Simulation summary

compound, space group, system, method, computed bandgap energy [eV], measured
(010)-oriented TiRb2Br4I2 surface, "C2/m, no. 12", t_film = 15.0 Å, HSE06, 2.4, -
(010)-oriented PdCs2S2 surface, "Immm, no. 71", t_film = 18.4 Å, r²SCAN, 0.8, -
(100)-oriented SnPd2BaSb surface, "P4/nmm, no. 129", t_film = 9.3 Å, HISS, 0.0, -
RbAlO2, I-42d, -, HSE12s, 5.9, -
(010)-oriented Fe5Mn2 surface, "P-1, no. 2", t_film = 10.6 Å, HSE06, 0.0, -
Ga4AlBN4Bi2, "Cm, no. 8", -, r²SCAN, 0.0, -
(100)-oriented Ga2Ni2Ca surface, "P4/nmm, no. 129", t_film = 6.2 Å, HISS, 0.0, -
AuCu2Sn3, R-3, "(11-20) surface, 10.9 Å film", HSEsol, 0.0, -
ZrTiAg, -, "(101) film, about 10 Å thick, with Au for the outermost Ag", HSE06, 0.0, -
ZrRb2Cl4Br2, "C2/m, no. 12", -, HSE06, 4.5, "ZrRb2Cl4Br2 (alloy, Fm-3m): optical gap 3.78 eV (optical band gap)"
(110)-oriented Al2SiS surface, "I-42d, no. 122", t_film = 11.7 Å, HISS, 1.4, -
(001)-oriented SrSi2-type BaSi2 surface, -, t_film = 11.7 Å, HSE06, 0.0, bulk BaSi2 (Pnma): band gap 1.24 eV (diffuse reflectance)
Fe6Co, R-3m, "(0001) surface, 5.7 Å film", HSE06, 0.0, -
(110)-oriented Ga8Co2Mn surface, "Cmmm, no. 65", t_film = 12.8 Å, HSE06, 0.0, -
(110)-oriented rock-salt ScSe surface, "Fm-3m, no. 225", t_film = 15.3 Å, BEEF-vdW, 0.0, -
BaSr3In2Ga2O10, P1, -, r²SCAN, 2.2, -